Task: estimate the PBEsol result for L12 TaCo3 (Pm-3m) (remark: without LO-TO splitting).
Answer: maximum zone-center phonon frequency (no LO-TO splitting) 266 cm^-1

Task: estimate the PBEsol result for CaCu5-type LaCo5 (P6/mmm) (-1.2% biaxial strain in the (11-20) plane).
Answer: average volume per atom 13.7 Å³/atom
Experiment gives unstrained LaCo5 (P6/mmm) a volume of 14.96 Å³/atom (diffraction).

Task: estimate the PET-OMat-S (machine-learned potential) result for MnFe2Pt9 (P4/mmm).
Answer: bulk modulus B0 198 GPa

Q: What does rev-vdW-DF2 give for Ga2SbBr (P-6m2)?
A: The ρ is 4.721 g cm⁻³, the average nearest-neighbor distance is 2.683 Å, the lattice parameter a is 3.719 Å and the Sb-site bond length averaged over the 3 nearest neighbours is 2.753 Å.

Task: estimate the PET-MAD-S 1.6 (machine-learned potential) result for ordered Hf0.5Zr0.5N (C2/m) ([001] axis strained by +3%, remaining dimensions unchanged).
Answer: ΔE vs. the undeformed cell 15.00 meV/atom and σ_uniaxial (tensile > 0) 13.03 GPa

Task: estimate the rVV10 result for KGaSSe (P-6m2).
Answer: lowest zone-center optical phonon frequency (negative if imaginary) 10.47 cm^-1

Task: estimate the PBEsol result for Li3Cl2Br (P-6m2).
Answer: directional harmonic mean hole mass ⟨1/mh*⟩⁻¹ 0.819 mₑ

Q: What does PET-OMAD-S+D3(BJ) (machine-learned potential) give for stannite Cu2HgSnSe4 (I-42m)?
A: The average volume per atom is 23.3 Å³/atom.
As measured, it has a volume of 24.25 Å³/atom (diffraction).